Q: What does DD-PBE0 give for Mg$_{2}$AlSbN$_{4}$ [Pmn2$_{1}$] (ε_[001] = +1.5%, uniaxial)?
A: The theoretical lowest direct band-gap energy E$_{dir}$ is 3.333 eV.

Task: estimate the LDA+SOC result for WAl$_{5}$ intermetallic [R32].
Answer: average DOS within approximately ±0.2 eV of the Fermi level 0.258 states/eV per atom

Q: What does MACE-MPA-0 (machine-learned potential) give for Pd$_{3}$Co$_{4}$Ni intermetallic [Pm]?
A: The enthalpy of formation is 0.05 eV atom⁻¹.

Task: estimate the r²SCAN result for ZrRh4Ga3 [R-3m] (+1% biaxial strain in the (0001) plane).
Answer: theoretical band-gap energy 0.00 eV

Task: estimate the rev-vdW-DF2 result for Nb4S6TeSe [Pm].
Answer: V/N 20.4 Å3/atom

Task: estimate the r²SCAN result for Zr3Au2In [P4/mmm] (+2% uniaxial strain along [001]).
Answer: V/N 20.4 Å3/atom

Q: What does PBEsol+SOC give for Ta$_{2}$Cd intermetallic [I4/mmm]?
A: The average DOS within approximately ±0.2 eV of the Fermi level is 1.184 states/eV per atom and the Fermi-surface average of v$_{F}$ is 2.942 10⁵ m/s.

Q: What does r2SCAN+rVV10 give for Ge$_{4}$SeS$_{3}$ [Pm] (ordered, space group Pm, 33% unlike pairs)?
A: The configurational energy (Cm ordering taken as zero) is 0.060 meV/atom.

Task: estimate the r²SCAN result for Rb4TaNb3N8 [P-4] (on the lattice of K4TaNb3N8).
Answer: mean NN distance 2.169 Å and average Rb-site bond length (4 nearest neighbors) 2.917 Å

Task: estimate the rev-vdW-DF2 result for W2ReS4Se2 [Cm, No. 8] (at 1 GPa).
Answer: V/N 18.3 Å3/atom

Q: What does HSE06 give for Zr2N [I41/amd] (remark: doubtful: it includes the strain energy of another functional's geometry)?
A: The enthalpy of formation is -1.34 eV atom⁻¹.

Task: estimate the rev-vdW-DF2 result for Ag$_{3}$Pd$_{5}$ intermetallic [C2/m] (ordered, space group C2/m, 54% unlike pairs).
Answer: theoretical band-gap energy 0.00 eV

Q: What does OFR2 give for HfZrCr$_{6}$N$_{8}$ (hafnium zirconium chromium nitride) [Fmmm] (in the HfZrTi$_{6}$N$_{8}$ lattice)?
A: The magnetic moment is 1.07 μB/atom.

Task: estimate the HSE06 result for zirconium monosulfide [F$\bar{4}$3m].
Answer: enthalpy of formation -1.02 eV atom⁻¹

Q: What does PET-OMAD-S+D3(BJ) (machine-learned potential) give for C$_{14}$H$_{8}$Se$_{2}$ [P2$_{1}$/c] (at 3 GPa)?
A: The V/N is 9.4 Å3/atom.
In experiments on C14H8Se2 (P21/c) at ambient pressure, the volume is 12.07 Å³/atom (298 K, diffraction).

Q: What does r2SCAN+rVV10 give for GeBi$_{2}$Sb$_{2}$Te$_{7}$ [P3m1]?
A: The theoretical lowest direct band-gap energy E$_{dir}$ is 0.571 eV.